Zr2NbRu3Si3 (space group Amm2) by PET-OMat-S (machine-learned potential) (remark: without LO-TO splitting) => top optical phonon 395 cm⁻¹
SrCaTi2O6 (space group I-42m), -2.4% biaxial strain in the (001) plane by BLYP (remark: doubtful) => mean electron mass 0.90 electron masses
Ta2W2MoN5 (space group P3m1), +0.8% biaxial strain in the (0001) plane by GGA-PBEsol (remark: doubtful: the k-mesh, or the interpolation on it, may be too coarse) => density of states within about 0.2 eV of the Fermi level 0.394 states/eV per atom
CdZnGa4O8 (space group F-43m) by GGA-PBEsol => lowest optical phonon at the zone centre (negative if imaginary) 125.7 cm⁻¹, mean electronic relative permittivity 4.389, long-wavelength refractive index (mean over directions) 2.095, birefringence (extraordinary less ordinary index) 0.000
CaPbCrNbO6 (space group F-43m) by PET-OMat-S (machine-learned potential) => volume 12.7 Å³ per atom
Au2In (space group P63/mmc) by LDA (remark: doubtful: it includes the strain energy of another functional's geometry) => energy of formation -0.10 eV per atom
AlB2-type HfB2, -3% uniaxial strain along [0001] by r²SCAN => volume 9.7 Å³ per atom [expt.: unstrained HfB2 (P6/mmm): volume 9.90 Å³/atom (diffraction)]
TaNbN2 (space group Imm2) by revPBE => mean electron mass 0.47 electron masses
InAl2As3 (space group P3m1) by PBE0@PBE => theoretical band gap 2.40 eV
LiSbTe2 (space group R-3m) by PET-MAD-S 1.6 (machine-learned potential) => volume 28.3 Å³ per atom
MoCrO5S (space group Pm) by PBE+D3(BJ) => shortest distance from S to its first shell of neighbours 1.998 Å, longest distance from S to its first shell of neighbours 1.998 Å
β-BiI, +1% biaxial strain in the (100) plane by r2SCAN+D3(BJ) => longest distance from I to its first shell of neighbours 3.128 Å
Zr2SnMoSe8 (space group P2/m) by rVV10 => volume 25.8 Å³ per atom
Pb5S4Se (space group C2/m) by GGA-PBE => lattice constant a 14.19 Å, lattice constant b 4.277 Å, lattice constant c 10.48 Å, density 7.459 g/cm³, mean distance to the nearest neighbour 3.005 Å, β of the conventional cell 119.5 °
TiSnTe4 (space group P2/m) by SCAN => density of states within about 0.2 eV of the Fermi level 0.477 states/eV per atom
MgCd4Zn3O8 (space group Pm) by r²SCAN => volume 14.0 Å³ per atom